{"compound": "BaSrS6", "space_group": "Pc", "system": "2 + 2 superlattice", "method": "HSE06", "remark": "doubtful: the cells may differ in a second way, such as a distortion that only some of them made, so their differences needn't come from the stated change", "theoretical band-gap energy [eV]": 2.3}
{"compound": "Fe3Co3Pt2", "space_group": "Pmm2, No. 25", "system": "1/1 superlattice", "method": "PBEsol", "theoretical band-gap energy [eV]": 0.0}
{"compound": "InGaP2", "space_group": "Cmmm", "system": "1 + 1 superlattice", "method": "SCAN0", "theoretical band-gap energy [eV]": 2.6, "measured": "Ga0.5In0.5P (alloy, F-43m): band gap = 1.9 eV (298 K, direct, random alloy (disordered Ga/In))"}
{"compound": "Cs2NiRhS4", "space_group": "P2/m, No. 10", "system": "3/3 superlattice", "method": "PBEsol", "theoretical band-gap energy [eV]": 0.0}
{"compound": "ordered Ta0.5Nb0.5Ir3", "space_group": "P-3m1, No. 164", "system": "2/2 superlattice", "method": "HSE06", "theoretical band-gap energy [eV]": 0.0}
{"compound": "ordered Fe2Rb0.5K0.5Se2", "space_group": "P4/mmm, No. 123", "system": "1/1 superlattice", "method": "HSE06", "theoretical band-gap energy [eV]": 0.0}
{"compound": "ordered TiTa0.5Nb0.5", "space_group": "Pmm2, No. 25", "system": "1/1 superlattice", "method": "HISS", "theoretical band-gap energy [eV]": 0.0}
{"compound": "TaTiW2", "space_group": "Pmma, No. 51", "system": "4/4 superlattice", "method": "PBEsol", "theoretical band-gap energy [eV]": 0.0}
{"compound": "Cr", "space_group": "Im-3m, No. 229", "method": "HSE06", "theoretical band-gap energy [eV]": 0.0, "measured": "band gap = 0 eV (a metal, no gap)"}
{"compound": "Ta4ReWMn2", "space_group": "Pmm2", "method": "HISS+SOC", "theoretical band-gap energy [eV]": 0.0}
{"compound": "ordered CaPd2Sn0.5Ge0.5Si", "space_group": "P4mm, No. 99", "system": "2/2 superlattice", "method": "TPSS", "theoretical band-gap energy [eV]": 0.0}
{"compound": "ordered SrCuAl0.5Ga0.5N", "space_group": "P21/m, No. 11", "system": "2/2 superlattice", "method": "HSE12s", "theoretical band-gap energy [eV]": 0.0}
{"compound": "LuOBr", "system": "free-standing 2D crystal, parallel bilayer, Br-on-Lu stacking", "method": "LDA", "theoretical band-gap energy [eV]": 3.6}
{"compound": "Pb2HfZrO6", "space_group": "Amm2", "system": "2 + 2 superlattice", "method": "HSE06@PBE", "remark": "doubtful: differences from other cells or methods may come from unequal k-meshes, smearings or other settings", "theoretical band-gap energy [eV]": 3.7}
{"compound": "RbInAsH", "space_group": "P63mc, No. 186", "method": "PBEsol", "theoretical band-gap energy [eV]": 0.7}
{"compound": "antiperovskite Ti3TlN", "method": "vdW-DF", "theoretical band-gap energy [eV]": 0.0}
{"compound": "Ag4PtAu", "space_group": "P-3m1, No. 164", "system": "2/2 superlattice", "method": "SCAN+rVV10", "theoretical band-gap energy [eV]": 0.0}
{"compound": "MnCo2", "space_group": "Fmmm, No. 69", "method": "LDA", "theoretical band-gap energy [eV]": 0.0}
{"compound": "Ca2CdZnS4", "space_group": "Pmm2", "method": "HSE06", "theoretical band-gap energy [eV]": 3.1}
{"compound": "B2SbP", "space_group": "Pmc21", "method": "HSE06", "theoretical band-gap energy [eV]": 0.9}
{"compound": "Y2BiO2", "space_group": "I4/mmm, No. 139", "method": "HSE06", "theoretical band-gap energy [eV]": 0.0, "measured": "band gap = 0 eV (a metal, no gap)"}
{"compound": "ordered Rb0.5K0.5CuC2", "space_group": "P-4m2, No. 115", "system": "1/1 superlattice", "method": "mBJ", "theoretical band-gap energy [eV]": 2.5}
{"compound": "Pt10SnPb", "space_group": "Pmmm, No. 47", "system": "1/1 superlattice", "method": "HSE06", "theoretical band-gap energy [eV]": 0.0}
{"compound": "Cu2C2N2SeS", "space_group": "P3m1", "system": "1 + 1 superlattice", "method": "B1WC", "theoretical band-gap energy [eV]": 3.0}
{"compound": "ErPdAsP", "space_group": "P4/nmm, No. 129", "method": "r2SCAN", "theoretical band-gap energy [eV]": 0.0}
{"compound": "Ti3Sb", "space_group": "Cmcm, No. 63", "method": "HSE06", "theoretical band-gap energy [eV]": 0.0, "measured": "Ti3Sb (Pm-3n): band gap = 0 eV (a metal, no gap)"}
{"compound": "GaAlSeS", "space_group": "P3m1", "method": "MGGAC", "theoretical band-gap energy [eV]": 2.2}
{"compound": "Hf3Nb3Sn2", "space_group": "R32", "system": "1 + 1 superlattice", "method": "HSE06", "theoretical band-gap energy [eV]": 0.0}
{"compound": "ordered Sc0.5In0.5N", "space_group": "P-421m, No. 113", "system": "2/2 superlattice", "method": "GW (G0W0 from HSE06)", "theoretical band-gap energy [eV]": 2.8}
{"compound": "LaRhBN", "space_group": "P4/nmm, No. 129", "method": "PBEsol", "theoretical band-gap energy [eV]": 0.0}
{"compound": "Mg2LaSmCu4", "space_group": "P-6m2, No. 187", "system": "1/1 superlattice", "method": "PBEsol", "theoretical band-gap energy [eV]": 0.0}
{"compound": "Sr2Ag4ZnGe3", "space_group": "P-4m2, No. 115", "method": "HSE03", "theoretical band-gap energy [eV]": 0.0}